At the PBEsol+D3(BJ) level, gold(III) phosphate (AuPO4) (space group C2/c) (remark: doubtful: it includes the strain energy of another functional's geometry) shows a formation energy of -1.24 eV/atom.
At the r2SCAN meta-GGA level, the (010) ordered PbSe0.8Te0.2 surface (space group Immm) (9.3 Å thin film) shows a calculated smallest direct gap of 1.016 eV.
At the r²SCAN+D3(BJ) level, the point defect Zr(Bi) (site 1 of 2) in Bi2Ca2O7 (space group Imma) (1 in every 8 substituted) shows a net spin moment of the cell of 1 μB and a largest spin moment on one atom of 0.336 μB.
At the SCAN+rVV10 level, a neutral Mn vacancy in YMn2Al2C (space group P4/mmm) (24-atom cell) shows a density of states within about 0.4 eV of the Fermi level of 0.452 states/eV per atom, a spin polarisation near the Fermi level of -15.15 %, a net spin moment of the cell of 10.43 μB and a largest spin moment on one atom of 2.352 μB.
According to HSE06 hybrid DFT, the (100) GaPt3Fe surface (space group C2/c) (4.4 Å thin film) has a density of states within about 0.2 eV of the Fermi level of 0.298 states/eV per atom, a spin polarisation near the Fermi level of -6.30 % and a largest spin moment on one atom of 3.741 μB.
According to DFT-LDA, a sheet of MnCo2Se6 (space group C2/m) (2 layers) has a cleavage energy of 0.45 J/m2.
At the GGA-PBEsol level, the neutral point defect Al(Rh) in AlRh3La2 (space group R-3m) (simulation box of 24 atoms) shows a density of states within about 0.4 eV of the Fermi level of 0.535 states/eV per atom.
At the HSE06 hybrid DFT level, the (11-20) CuY2As2 surface (space group P63/mmc) (8.1 Å thin film) shows a density of states within about 0.2 eV of the Fermi level of 0.441 states/eV per atom.
According to DFT-LDA, the point defect Mn(Mg) (10-fold site) in SnAuMg4 (space group R-3m) (1 in every 16 substituted) (remark: doubtful) has a net spin moment of the cell of 3.731 μB.
According to GGA-PBEsol, the point defect Te(In) (site 2 of 2) in indium antimonide-IV (space group Cmcm) (1 in every 12 substituted) has a lattice constant a of 6.007 Å, a lattice constant b of 6.176 Å, a lattice constant c of 17.88 Å and a change in volume per atom of 1.351 %.
According to rev-vdW-DF2, SbSe2 (space group P-3m1) has a volume of 25.8 Å³/atom.
According to PBEsol+D3(BJ), the (10-10) surface of LaAuS2 (space group R-3m) (7.7 Å film) (remark: doubtful: it includes the strain energy of another functional's geometry) has a surface energy of 0.76 J/m2.
In experiments on undoped Sr2SnO4 (Cmce), the optical gap is 4.6 eV (roughly, at an unstated temperature, by optical absorption). At the HSE06 hybrid DFT level, H substituting for O (4-fold site) in Sr2SnO4 (space group Cmce) (1 in 16) shows a calculated widest gap near the Fermi level of 4.021 eV and a calculated gap between filled and empty levels of 0.000 eV.
At the GGA-PBEsol level, Zn substituting for Al (site 2 of 2) in InAlO3 (space group R3) (1 in 8) shows a net spin moment of the cell of 1 μB and a largest spin moment on one atom of 0.120 μB.
At the HSE06 hybrid DFT level, the point defect Fe(Zn) in ZnBa2O3 (space group C2/c) (1 in every 4 substituted) shows a lattice constant a of 5.835 Å, a lattice constant b of 11.41 Å, a lattice constant c of 12.59 Å, a mean distance from the doped site to its 4 nearest neighbours of 2.001 Å and a change in volume per atom of -0.122 %.
At the HSE06 hybrid DFT level, the neutral point defect H(i) in L10 IrTa (32-atom supercell, Ta-rich conditions) (remark: doubtful: it includes the strain energy of another functional's geometry) shows a formation energy of 0.07 eV.
At the GGA-PBEsol level, a neutral Hf vacancy in Hf2Ru6C (space group Fm-3m) (36-atom cell) shows a density of states within about 0.4 eV of the Fermi level of 1.074 states/eV per atom.
According to r2SCAN meta-GGA, PbAl7Cu4Ca (space group P1) (pair arrangement: intermediate) has a density of states within about 0.4 eV of the Fermi level of 0.260 states/eV per atom and an interaction energy of the pair (negative for attraction) of -0.279 eV.
According to MGGAC, the (100) RhFe5 surface (space group C2/m) (17.2 Å thin film) has a work function of 3.81 eV.
Measurements on bulk CdTe (F-43m) find a band gap of 1.59 eV (single crystal, 0 K, band-edge photoluminescence). According to MGGAC, a (101)-oriented surface of cadmium telluride (CdTe) (space group P42/mnm) (11.9 Å thin film) has a calculated smallest direct gap of 2.498 eV.
At the GGA-PBEsol level, the (100) NiPd2F8 surface (space group C2/m) (13.4 Å thin film) (remark: not the ground state; doubtful) shows a net magnetic moment of 0.14 μB/atom.
At the r2SCAN meta-GGA level, the point defect Mo(Zr) (11-fold site) in SnZr2 (space group P63/mmc) (1 in every 24 substituted) shows a lattice constant a of 5.039 Å, a lattice constant c of 5.970 Å, a mean distance from the doped site to its 11 nearest neighbours of 3.063 Å and a change in volume per atom of -0.948 %.
According to MS-PBEl, Ni5Si (space group Pmmn) has a net magnetic moment of 0.30 μB/atom.
At the r²SCAN+rVV10 level, the (100) Ru2YbSi2 surface (space group I4/mmm) (4.1 Å thin film) shows a work function of 4.32 eV.
At the GGA-PBEsol level, a neutral Ir vacancy (5-fold site) in NpIr2Si2 (space group P4/nmm) (40-atom cell) (remark: not the ground state) shows a density of states within about 0.4 eV of the Fermi level of 1.654 states/eV per atom, a spin polarisation near the Fermi level of 67.44 %, a net spin moment of the cell of 28.1 μB and a largest spin moment on one atom of 3.354 μB.
At the SCAN+rVV10 level, a freestanding sheet of TaZr4S10 (space group C2/m) (layer count 2) shows a work function of 5.41 eV.
According to r2SCAN meta-GGA, Sc2BiTe (space group C2/m) has a calculated band gap of 0.00 eV.
At the HSE06 hybrid DFT level, the (100) surface of LaVNiP2 (space group I-4m2) (7.6 Å film) shows a calculated band gap of 0.36 eV.
At the HSE06 hybrid DFT level, a neutral Ag-on-Mo antisite in a sheet of Ag2MoBr6 (36-atom cell, from the pure elements) (remark: doubtful: it includes the strain energy of another functional's geometry) shows a formation energy of 3.29 eV.
At the WC level, the (110) ordered Sn0.75Ge0.25Se surface (space group P2/c) (10.5 Å thin film) shows an electron affinity of 3.69 eV.
According to MS-B86bl, the (110) surface of Ta4WRu (space group P4/mmm) (6.8 Å film) (remark: doubtful: it includes the strain energy of another functional's geometry) has a surface energy of 2.95 J/m2.
At the GGA-PBEsol level, the (10-11) Ga2Fe3 surface (space group R-3m) (8.3 Å thin film) shows a work function of 4.44 eV.